DFT results

trigonal PbMg2N2 [P-3m1], on the lattice of CaMg2N2 by CHGNet 0.3.0+D3(BJ) (machine-learned potential) (remark: without LO-TO splitting) -> top optical phonon 495 cm-1
MoSiC2 [P-4m2] by PBEsol (remark: without LO-TO splitting) -> top optical phonon 775 cm-1
rutile iridium oxide by PBEsol (remark: without LO-TO splitting) -> top optical phonon 758 cm-1; vs experiment: highest zone-centre phonon = 752 cm⁻¹ (rutile, Raman scattering)
NiSi3P4 [I-42m] by PBEsol (remark: without LO-TO splitting) -> top optical phonon 500 cm-1